rocksalt SnTe, uniaxial strain ∥ [001]: -1.6%; r2SCAN (remark: doubtful: the gap is so narrow that the bands may be crossed or inverted); calculated energy band gap: 0.07 eV [measured: unstrained SnTe (rock salt, Fm-3m): band gap = 0.18 eV]
HgZn2SeTe2 [P3m1]; PET-OMat-S (machine-learned potential); enthalpy of formation: -0.37 eV per atom
CaMg6La [P-6m2]; r2SCAN (remark: without LO-TO splitting); highest phonon wavenumber at q = 0 (without LO–TO splitting): 231 cm^-1
Ga3Ir3NbTa2 [Ama2]; OFR2 (remark: doubtful: it includes the strain energy of another functional's geometry); enthalpy of formation: -0.58 eV per atom
Y2BaSe3 [P-3m1], P-3m1 configuration; SevenNet-0 (machine-learned potential); enthalpy of formation: -1.86 eV per atom
In5NiMn4 [P4/mmm]; r2SCAN; density of states within about 0.2 eV of the Fermi energy: 0.584 states/eV per atom; degree of spin polarisation around E_F: -43.30 %; maximum site-projected spin moment: 3.888 Bohr magnetons
Nb3Si5C6Ge2 [P3m1]; rev-vdW-DF2; enthalpy of formation: 0.07 eV per atom
MnSb2O6 [P-31m]; r2SCAN; magnetic moment per atom: 0.56 μB per atom [measured: saturation moment per atom = 0.5444 μB (powder, in a saturating field, 2.4 K, pulsed-field magnetisation up to 25 T)]
Ta4Mo2C3 [P3m1]; r2SCAN; shear modulus (VRH average): 152.8 GPa; Hill-averaged Young's modulus: 386.6 GPa; elastic constant C11: 502.2 GPa; elastic constant C12: 153.2 GPa; elastic constant C13: 160.0 GPa; elastic constant C33: 513.6 GPa
GaAgMgBa [R3m], under 3 GPa; CHGNet 0.3.0 (machine-learned potential); atomic volume: 26.1 Å³/atom
Ir2Ga5 [C2/c]; PBEsol; density of states within about 0.4 eV of the Fermi energy: 0.196 states/eV per atom; shear modulus (VRH average): 68.32 GPa; Hill-averaged Young's modulus: 174.0 GPa; ν (Hill average): 0.274; polycrystalline longitudinal elastic wave velocity v_l: 4.486 km s⁻¹; polycrystalline transverse sound velocity: 2.505 km s⁻¹
Pb3Ge5Se2Te6 [Cm], uniaxial strain ∥ [100]: +0.5%; r2SCAN; atomic volume: 29.9 Å³/atom
NaYbSe2 [P63/mmc]; ωB97X; atomic volume: 25.8 Å³/atom [measured: NaYbSe2 (R-3m): volume = 24.67 Å³/atom (298 K, diffraction)]
TiMoN [I41md]; PET-OMat-S (machine-learned potential); atomic volume: 12.4 Å³/atom
ordered Cd0.8Hg0.2S0.8Te0.2 [Cm], under biaxial strain of +0.8% in the (001) plane; HSE06; length of lattice vector a: 14.24 Å; lattice parameter b: 4.304 Å; c lattice constant: 10.41 Å; density ρ: 5.472 g/cm^3; mean nearest-neighbour distance: 2.587 Å; shortest bond length from S to its first coordination sphere: 2.554 Å
L12 Pd3V, uniaxial strain ∥ [001]: +3%; r2SCAN (remark: doubtful: the cells may be in different spin or electronic states, so their differences needn't come from the stated change); magnetic moment per atom: 0.35 μB per atom
RbK4AgAs2 [R-3m]; LAK; calculated smallest direct gap: 1.400 eV
Hf2CuCeN4 [Cmcm], under biaxial strain of +1.6% in the (001) plane; r2SCAN; density of states within about 0.4 eV of the Fermi energy: 0.340 states/eV per atom; degree of spin polarisation around E_F: 75.86 %; maximum site-projected spin moment: 0.659 Bohr magnetons; strain-induced change in total energy: 9.184 meV per atom; mean in-plane stress (negative in compression): 7.304 GPa
LuRh2Ni [P4/mmm], on the lattice of LuPt2Ni; r2SCAN; magnetic moment per atom: 0.33 μB per atom
CF2OS [P21/c], under biaxial strain of -1.5% in the (010) plane; HSE06+D3; length of lattice vector a: 5.721 Å; lattice parameter b: 9.419 Å; c lattice constant: 6.595 Å; density ρ: 2.035 g/cm^3; mean nearest-neighbour distance: 1.381 Å; shortest bond length from C to its first coordination sphere: 1.188 Å
MgCa2GeN [P4/mmm]; r2SCAN; elastic constant C44: 64.23 GPa; ν (Hill average): 0.202; polycrystalline longitudinal elastic wave velocity v_l: 6.429 km s⁻¹; polycrystalline transverse sound velocity: 3.927 km s⁻¹; θ_D from the mean sound velocity: 477.8 K
ZnCd2SSe2 [Cmc21], uniaxial strain ∥ [100]: +2.4%; PET-OMat-S (machine-learned potential); strain-induced change in total energy: 2.386 meV per atom; σ (uniaxial, tension positive): 1.214 GPa
K2SBr3Cl3 [Fmm2]; r2SCAN; median optical transition energy: 3.948 eV
A15 RhV3; r2SCAN; enthalpy of formation: -0.37 eV per atom
Gd2Zr2O7 [C2/m]; rigid-ion Morse (force field); atomic volume: 17.4 Å³/atom
NbK3Se2Te2 [Fmm2]; r2SCAN; enthalpy of formation: -1.15 eV per atom
Sc2PBi [P63/mmc]; SCAN; atomic volume: 22.4 Å³/atom
AuS [P21/c]; vdW-DF3-opt2; K_0: 51 GPa
Cu4BeZnGe2Se6Te2 [Pm]; r2SCAN; length of lattice vector a: 6.945 Å; lattice parameter b: 7.877 Å; c lattice constant: 6.964 Å; density ρ: 5.587 g/cm^3; mean nearest-neighbour distance: 2.392 Å; lattice angle β of the conventional cell: 110.2 °
ZrGeO4 [I41/amd]; PBEsol; electron effective mass: 0.57 m_0
Rh4Ir [I4/m]; PBEsol; density of states within about 0.2 eV of the Fermi energy: 1.220 states/eV per atom; shear modulus (VRH average): 187.7 GPa; Hill-averaged Young's modulus: 469.7 GPa; elastic constant C11: 534.0 GPa; elastic constant C12: 192.0 GPa; elastic constant C13: 219.5 GPa
V5Ge3 [P63/mcm], uniaxial strain ∥ [1-100]: -2%; r2SCAN (remark: doubtful); atomic volume: 14.0 Å³/atom [measured: unstrained V5Ge3 (P63/mcm): volume = 14.23 Å³/atom (diffraction)]